Computed values

[PBEsol] PdCoFeMn [Amm2, no. 38]: near-Fermi-level density of states (DOS, window half-width ≈ 0.2 eV) = 0.905 states/eV per atom, spin polarisation near the Fermi level = -62.62 %, highest spin moment of any atom = 3.544 μB
[PBE] PZT 50/50 [P4/mmm, no. 123]: direction-averaged hole mass mh (harmonic mean) = 0.420 m_e
[PBE] ordered Sn₀.₅Ge₀.₅N [Ima2, no. 46], +1.5% biaxial strain in the (010) plane: first-shell N bond distance (max.) = 1.939 Å, εzz (z normal to the (010) plane) = -0.864 %
[PBE] α-quartz-type iron(III) phosphate (remark: not the ground state): highest spin moment of any atom = 3.633 μB; vs experimental value: FePO4 (Pnma): ordered moment = 4.15 μB (for Fe, at 2 K, by neutron diffraction, on a powder)
[GW (G0W0@PBE)] tin(IV) selenide [Ibam, no. 72]: calculated lowest direct band-gap energy E_dir = 2.264 eV; vs experimental value: SnSe2 (P-3m1): smallest direct gap = 1.62 eV (optical measurement)
[r²SCAN] FeCsS₂ [Immm, no. 71] (remark: doubtful): electron effective mass = 4.65 m_e
[LDA (VWN)] SnNiCuAg [F4̄3m, no. 216]: near-Fermi-level density of states (DOS, window half-width ≈ 0.2 eV) = 0.390 states/eV per atom, ⟨vF⟩ = 8.434 10⁵ m/s
[PBE] Mg6ZnS7 [R-3m]: electron effective mass = 0.41 m_e
[PBE] GaInScN₃ [P3m1, no. 156], +2.25% uniaxial strain along [1-100] (remark: without LO-TO splitting): highest optical phonon frequency at Γ = 638 cm⁻¹
[PBE] NbTa₂Li₃O₉ [P3̄m1, no. 164]: direction-averaged hole mass mh (harmonic mean) = 1.760 m_e
[MACE-MPA-0 (machine-learned potential)] WC-type niobium mononitride, +0.5% uniaxial strain along [0001] (remark: without LO-TO splitting): highest optical phonon frequency at Γ = 543 cm⁻¹
[GW (G0W0@LDA)] gallium(III) nitride [P6₃/mmc, no. 194], on the lattice of AlN: calculated E_gap = 3.46 eV; vs experimental value: unstrained GaN (P63mc): band gap = 3.39 eV (300 K)